* TiGeSi2N4O2 [P1, #1]: DFT (PBE) (remark: doubtful) hole effective mass mh* harmonically averaged over directions 1.831 m0
* PbSnI4 [R-3m, #166]: PBE+D3(BJ) enthalpy of formation -0.88 eV atom⁻¹
* iridarsenite (IrAs2) [P2_1/c, #14]: HSE06@PBE theoretical Eg 1.29 eV; vs measured: optical gap = 1.0 eV (300 K, direct, approximate)
* HfTi4N5 [R-3m, #166], neutral H interstitial, 40-atom cell, chemical potentials of the pure elements: DFT (PBE) (remark: doubtful: it includes the strain energy of another functional's geometry) formation energy E_f 2.03 eV
* InGa4As5 [R3m], (11-20) surface, 8.3 Å film: DFT (PBE) theoretical direct band gap 1.034 eV; vs measured: Ga0.8In0.2As (alloy, F-43m): band gap = 1.13 eV (film, 300 K, direct; epitaxial single crystal on (100) GaAs, n = 1e17-1e18 cm-3, electroreflectance)
* NbW3Mo3 [R3m, #160], neutral Nb vacancy, 28 atoms/cell: DFT (PBEsol) density of states N(E) averaged over approximately EF ± 0.4 eV 0.550 states/eV per atom
* In2ScAlO4 [P-3m1, #164], neutral In-on-Sc antisite defect, 32-atom cell, chemical potentials of the pure elements: DFT (PBE) formation energy E_f 5.44 eV
* Nb2VN3 [P-6m2], neutral V vacancy, 24-atom cell: DFT (PBE) density of states N(E) averaged over approximately EF ± 0.4 eV 0.376 states/eV per atom, spin polarisation in the vicinity of the Fermi level 22.96 %, total magnetization of the cell 1.342 Bohr magnetons, largest local magnetic moment (spin contribution) 0.424 Bohr magnetons
* CaMgS2 [R-3m, #166]: vdW-DF-cx theoretical direct band gap 3.697 eV
* WSSe [R3m, #160], freestanding sheet, 1L nanosheet: DFT (PBE) theoretical Eg 1.80 eV; vs measured: WSSe (R3m): optical gap = 1.84 eV (film, 1 layer, photoluminescence band centre)
* HfSeTe [P3m1, #156], freestanding sheet, 3-layer slab: PBE+D3(BJ) density of states N(E) averaged over approximately EF ± 0.2 eV 0.220 states/eV per atom
* Mo2S3Se [P-3m1, #164], neutral Se-on-S antisite defect (site 2 of 3), 36 atoms/cell: PBE+D3(BJ) theoretical largest eigenvalue gap in the neighborhood of the Fermi level 0.555 eV, theoretical highest occupied to lowest unoccupied eigenvalue gap 0.555 eV; vs measured: Mo2S3Se (alloy, P63/mmc): optical gap = 1.79 eV (1 layer, photoluminescence)
* CaCuP [P6_3/mmc, #194]: DFT (LDA) (remark: doubtful) density of states N(E) averaged over approximately EF ± 0.4 eV 0.109 states/eV per atom
* RbAuO2 [Cmcm, #63]: DFT (PBEsol) average volume per atom 21.5 A^3/atom; vs measured: volume = 20.89 Å³/atom (diffraction)
* RuCoSi2 [P2_1, #4], (100) surface plane, 9.1 Å slab: DFT (PBEsol) magnetic moment per atom 0.00 μB per atom
* lacunar spinel V4GaS8 [F-43m, #216], (001) surface plane, 4.8 Å slab: DFT (r2SCAN) (remark: doubtful) valence band maximum below the vacuum level 5.36 eV
* KNa2AsO4 [I-42m, #121]: DFT (PBEsol) average volume per atom 15.0 A^3/atom
* rutile ZnF2 [P4_2/mnm, #136], (110) surface plane, 6.8 Å slab: PBE0@PBE theoretical direct band gap 6.712 eV; vs measured: bulk ZnF2 (P42/mnm): band gap = 7.0 eV
* alpha-AlF3, (10-10) surface plane, 5.7 Å slab: DFT (PBEsol) valence band maximum below the vacuum level 9.88 eV
* WMo2C3 [P-6m2], Nb substituting for Mo, 1 in 8: r²SCAN+rVV10 (remark: doubtful: it includes the strain energy of another functional's geometry) substitution energy 0.10 eV
* alpha-Li2O, (111) surface plane, 13.2 Å slab: DFT (r2SCAN) mean nearest-neighbour (NN) spacing 1.964 Å, height difference between the highest and lowest nuclei in the film 11.74 Å, minimum interatomic distance 1.957 Å
* TaWN2 [P3m1, #156], (11-20) surface plane, 7.6 Å slab: DFT (LDA) (remark: doubtful: it includes the strain energy of another functional's geometry) specific surface energy 1.83 J/m^2
* RbNiCl3 [P6_3/mmc, #194], Cr substituting for Ni, substitution level 1/6: revPBE total magnetization of the cell 12 Bohr magnetons, largest local magnetic moment (spin contribution) 2.731 Bohr magnetons
* GaAlAsSb [P3m1, #156], Cd substituting for Al, substitution level 1/9: DFT (PBEsol) unit-cell parameter a 4.168 Å, cell parameter along the c axis 6.948 Å, avg. dopant–NN distance (4 neighbors) 2.680 Å, relative change in mean atomic volume 0.459 %